Formula & Symmetry & Functional & Bulk modulus [GPa] & experiment \\
\hline
BaCa$_3$Ge$_2$ & Pmc2$_1$, no. 26 & r2SCAN meta-GGA & 34 & - \\
In$_8$Ni$_4$Y & I4/mmm, no. 139 & r2SCAN meta-GGA & 98 & - \\
NdPtSn & P$\bar{6}$2m, no. 189 & r2SCAN meta-GGA & 110 & - \\
GeHf$_2$Zr & Cmcm, no. 63 & r2SCAN meta-GGA & 125 & - \\
NTi & R3m, no. 160 & r2SCAN meta-GGA & 289 & NTi (Fm-3m): bulk modulus = 282 GPa (powder, radial X-ray diffraction in a diamond-anvil cell at 54.7 degrees) \\
AlP & P4$_2$/mnm, no. 136 & r2SCAN meta-GGA & 82 & AlP (F-43m): bulk modulus = 95 GPa \\
IrMgRhTa & I$\bar{4}$m2, no. 119 & r2SCAN meta-GGA & 223 & - \\
SrPd2Al5 & Immm & r2SCAN meta-GGA & 84 & - \\